Zr10Co9CuSn2Bi8 (P-4)
functional: r2SCAN meta-GGA
bulk modulus K: 127 GPa

RhNi3NaCs2Te6 (R-3m), temperature: 300, bands: hse06, carriers: holes, doping: 19
functional: AMSET without the carriers' screening of phonons (r2SCAN's bands fitted to HSE06's, with spin-orbit coupling)
μp at room temperature from AMSET: 22 cm²/(V s)
hole mobility μh at room temperature along the second-highest-mobility axis (AMSET): 31 cm²/(V s)
Fröhlich scattering fraction for holes in the impurity-free crystal at room temperature: 79 %
polar optical phonon scattering rate of holes in the pure crystal at room temperature: 63.4 per ps
hole mobility at p = 10¹⁹ cm⁻³ and 300 K (AMSET): 17 cm²/(V s)
σ (p = 10¹⁹ cm⁻³, 300 K, AMSET): 27 S/cm

layered LiCoO2 (R-3m), temperature: 300
functional: r2SCAN meta-GGA
c-axis κ_lat at room temperature from first-principles Boltzmann transport (r²SCAN): 8.28 W/(m K)
measured: thermal conductivity 4 W/(m K) (polycrystal, 280 K, steady-state)

HgCa2AsP (Cmc2_1)
functional: r2SCAN+rVV10
ΔEf: -1.01 eV atom⁻¹

Ta2Zr3Hf2HgO16 (P1)
functional: r2SCAN meta-GGA
shear modulus G: 98 GPa
Young's modulus: 255 GPa

lanthanum monophosphide (LaP) (P6_3/mmc), temperature: 300
functional: r2SCAN meta-GGA
Γ_4ph/Γ_total of heat-carrying phonons at room temperature (r2SCAN, BTE): 6.0 %
mean free path above which phonons carry half of the heat at room temperature (Boltzmann transport, r²SCAN): 53.0 nm

Zn2SiS2 (Imm2), temperature: 300, grain: 20
functional: r2SCAN meta-GGA
c-axis κ_lat at room temperature from first-principles Boltzmann transport (r²SCAN): 12.76 W/(m K)

As2Te2Se (P2_1/c)
functional: r2SCAN+rVV10
ΔEf: -0.01 eV atom⁻¹